1. InTlP2Se6 (space group R-3, rhombohedral): HSE06 calculated band-gap energy 1.36 eV
2. SrCo2Ge2 (space group I4/mmm): PBE calculated density 6.56 g/cm^3, formation energy ΔEcp relative to the most competing phases -85 meV per atom, cohesive energy (E_coh) 4.24 eV per atom, electronic DOS g(EF) 0.41 per eV per atom
3. LaZn3N3 (space group P63/mmc): HSE06 net magnetic moment μ 0.00 μB/atom
4. Al3LiCs2F12 (space group R-3m, rhombohedral): r2SCAN0 calculated lowest direct bandgap 11.19 eV, calculated density 4.01 g/cm^3, formation energy ΔEcp relative to the most competing phases -25 meV per atom
5. CuNaF5 (space group P21, monoclinic): r²SCAN ΔHf -1.80 eV per atom
6. FeO2H (space group Pca21, orthorhombic): r2SCAN+U calculated density 4.42 g/cm^3, formation energy ΔEcp relative to the most competing phases 6 meV per atom; vs experimental value: FeO2H (α, goethite, Pnma): density 4.269 g/cm³ (at STP)
7. NbTiBaNaO6 (space group R3m, rhombohedral): r²SCAN net magnetic moment μ 0.00 μB/atom
8. Cu3MnCaGe3 (space group P4/nmm, tetragonal): r2SCAN+rVV10 calculated density 6.48 g/cm^3, formation energy ΔEcp relative to the most competing phases 27 meV per atom, cohesive energy (E_coh) 4.07 eV per atom, electronic DOS g(EF) 0.29 per eV per atom
9. Tl2MgCl4 (space group Pbam): r²SCAN ΔHf -1.61 eV per atom
10. SnPdLaGe2 (space group P4mm, tetragonal): PBEsol calculated density 7.90 g/cm^3, electronic DOS g(EF) 0.28 per eV per atom
11. PtPS (space group P21/c, monoclinic): HSEsol calculated lowest direct bandgap 2.20 eV, calculated density 8.33 g/cm^3, formation energy ΔEcp relative to the most competing phases 32 meV per atom
12. Co3Fe3Si2 (space group P-4m2, tetragonal): r²SCAN net magnetic moment μ 1.38 μB/atom; vs experimental value: Fe1.5Co1.5Si (alloy, Fm-3m): saturation moment per atom 1.405 μB (1.8 K, SQUID magnetometry)